Within G0W0 from r2SCAN, PbGe₃Se₄ in #6 (start: r²SCAN) is found to have a least direct gap by G0W0 from r2SCAN of 1.53 eV and an excess of the least direct gap over the band gap by G0W0 from r2SCAN of 0.21 eV.
Within G0W0 from r2SCAN, baddeleyite-type tantalum oxynitride (start: r²SCAN) is found to have a least direct gap by G0W0 from r2SCAN of 3.27 eV and an excess of the least direct gap over the band gap by G0W0 from r2SCAN of 0.19 eV. As measured, it has a smallest direct gap of 2.67 eV (powder, optical).
2H-molybdenum ditelluride (start: r²SCAN) was studied in G0W0 from r2SCAN, where its least direct gap by G0W0 from r2SCAN equals 1.28 eV and its excess of the least direct gap over the band gap by G0W0 from r2SCAN equals 0.22 eV. In the lab, it shows a smallest direct gap of 1.03 eV (room-temperature photoluminescence).
Within G0W0 from r2SCAN, CdGaSbS in R3m (start: r²SCAN) is found to have a least direct gap by G0W0 from r2SCAN of 0.98 eV and an excess of the least direct gap over the band gap by G0W0 from r2SCAN of 0.00 eV.